stibnite antimony trisulfide | HSEsol | cell volume per atom 24.2 Å^3/atom [measured: volume = 24.22 Å³/atom (128 K, diffraction)]
HoVO4 (I41/amd) | revTPSS | enthalpy of formation -3.02 eV atom⁻¹
triclinic TlInP₂Se₆ (P1̄) | PBE0 (remark: it relaxed far from the starting structure) | calculated energy gap 3.05 eV
rhombohedral ReCl₃ (rhenium trichloride) (R3̄m) | HSE06+D3 | length of lattice vector a 10.146 Å | c lattice constant 19.929 Å [measured: a = 10.27, c = 20.37 Å]
Cu3Au-type Pd₃Pb | revTPSS | length of lattice vector a 4.036 Å [measured: a = 4.021 Å (Cu3Au type, alloy in Pd3Pb + Pd3Pb2 two-phase field, X-ray diffraction)]
cubic indium phosphide (F4̄3m) | PET-MAD (a learned potential that was trained on r2SCAN), at its own relaxed structure and not DFT's | cell volume per atom 25.7 Å^3/atom [measured: volume = 25.27 Å³/atom (diffraction)]
half-Heusler LuPtBi (F4̄3m) | revPBE | longitudinal wave velocity vl 3.32 km/s | transverse sound velocity 1.76 km/s | TD 199 K [measured: Debye temperature = 190 K (cubic half-Heusler, calorimetric, specific heat)]
tetragonal Sc₂Co (I4/mcm) | LDA | site-resolved spin magnetic moment of Sc 0.00 μB | site-resolved spin magnetic moment of Co 0.00 μB
MnAl2O4 spinel (Fd-3m) | LDA | cell volume per atom 9.5 Å^3/atom
rocksalt lithium iodide | PBE+D3 | static dielectric constant κ 13.5 [measured: static permittivity = 16.85]
β-SrCN2 (R-3m) | B3LYP | length of lattice vector a 4.014 Å | c lattice constant 15.177 Å [measured: a = 3.973, c = 15.028 Å (293 K, diffraction)]
full-Heusler Co₂MnSi | MACE-MPA-0 (a learned potential that was trained on PBE), at its own relaxed structure and not DFT's | cell volume per atom 11.0 Å^3/atom [measured: volume = 11.09 Å³/atom (diffraction)]
LaRh (Cmcm) | HSE06 | cell volume per atom 23.3 Å^3/atom
SrBi2O6 (P-31m) | rev-vdW-DF2 | enthalpy of formation -1.47 eV atom⁻¹
ottemannite tin sesquisulfide | vdW-DF-cx | length of lattice vector a 8.748 Å | cell parameter along the b axis 3.780 Å | c lattice constant 13.875 Å [measured: a = 8.864, b = 3.747, c = 14.02 Å (diffraction, on the paper's own axes)]
cubic cadmium telluride | r2SCAN-L | length of lattice vector a 6.574 Å [measured: a = 6.481 Å (cubic)]